First-principles data

Compound; Space group; System; Method; Remark; Result; expt.
RbLiCl2; P4/nmm; +2.4% uniaxial strain along [001]; r²SCAN+D3(BJ); -; "lowest optical phonon at the zone centre (negative if imaginary) 41.15 cm⁻¹; mean electronic relative permittivity 2.449; long-wavelength refractive index (mean over directions) 1.565; birefringence (extraordinary less ordinary index) -0.018"; -
RbTlCuAuI4; C2; -; PBEsol+D3(BJ); doubtful: it includes the strain energy of another functional's geometry; formation energy -0.7 eV per atom; -
Sr2IrCu; R3m; -; PBEsol+SOC; -; computed band gap 0.0 eV; -
NbMoSi4; C2/m; at 1.5 GPa; r²SCAN+D3(BJ); -; density of states within about 0.2 eV of the Fermi level 0.260 states/eV per atom; -
Na4H2O2BrCl; Pm; -2% uniaxial strain along [010]; LDA; -; computed smallest direct gap 3.510 eV; -
HfSnO4; I-4m2; -; r2SCAN; -; "lattice constant a 3.959 Å; lattice constant c 10.58 Å; density 7.230 g/cm³; mean distance to the nearest neighbour 2.048 Å"; -
Ca2InSn; P4/mmm; -; PBEsol; -; "elastic constant C33 71.51 GPa; elastic constant C44 35.42 GPa; Poisson's ratio (Hill average) 0.228; longitudinal speed of sound in a polycrystal 3.918 km/s; transverse speed of sound in a polycrystal 2.325 km/s; elastic Debye temperature 255.9 K"; -
TiTa2W3; Cmm2; -; WC; -; density of states within about 0.2 eV of the Fermi level 0.992 states/eV per atom; -
HfNb; P21/m; -; PET-OMat-S (machine-learned potential); -; volume 20 Å³ per atom; -
Ba2PdCuP2; Amm2; -; PBEsol; doubtful; density of states within about 0.4 eV of the Fermi level 0.336 states/eV per atom; -
AgHg2ScSe3S; Cm; -; r2SCAN; -; volume 28 Å³ per atom; -
VSi2; Fm-3m; -; rSCAN; doubtful: it includes the strain energy of another functional's geometry; formation energy 0.3 eV per atom; VSi2 (P6222): formation enthalpy = -30 kcal/mol (298 K)
Ba2Al2Se5; P-3m1; -; r²SCAN+D3(BJ); -; lowest optical phonon at the zone centre (negative if imaginary) 48.48 cm⁻¹; -
Au3In2Sn; R32; -; HSE06; -; lowest optical phonon at the zone centre (negative if imaginary) 27.33 cm⁻¹; -
BaTaN2; R-3m; -; optB88-vdW; -; bulk modulus 163 GPa; -
AgBr3; R-3m; -; PBEsol; doubtful: the gap is so narrow that the bands may be crossed or inverted; computed band gap 0.1 eV; -
Ba2MgAu; Amm2; -; PBEsol; -; volume 36 Å³ per atom; -
NbSi5C6; P3m1; -; PET-OMAD-S (machine-learned potential); -; lowest optical phonon at the zone centre (negative if imaginary) 45.04 cm⁻¹; -
BeZn2Te3; P3m1; at 0.5 GPa; r²SCAN+SOC; -; computed smallest direct gap 2.046 eV; -
NaLuBi2O6; R3; -; SevenNet-0 (machine-learned potential); -; "elastic constant C44 36.36 GPa; Poisson's ratio (Hill average) 0.309; longitudinal speed of sound in a polycrystal 4.090 km/s; transverse speed of sound in a polycrystal 2.151 km/s; elastic Debye temperature 289.6 K"; -
HgCd3S2Se2; R3m; -; PET-OMAD-S (machine-learned potential); -; lowest optical phonon at the zone centre (negative if imaginary) 22.01 cm⁻¹; -
MgZr3Au2NiAl2; Amm2; -; PET-OMat-S (machine-learned potential); -; bulk modulus 116 GPa; -
BaCu3O4; Cmmm; +4.5% uniaxial strain along [001]; r2SCAN; -; "largest spin moment on one atom 0.566 μB; energy relative to the unstrained cell 5.779 meV/atom; uniaxial stress, positive in tension 2.719 GPa"; -
cubic boron arsenide; F-43m; +1.6% uniaxial strain along [110], other dimensions held; HSE06; -; computed band gap 1.7 eV; unstrained BAs (cubic (zinc blende), F-43m): band gap = 1.82 eV (single crystal, 300 K, UV-visible absorption)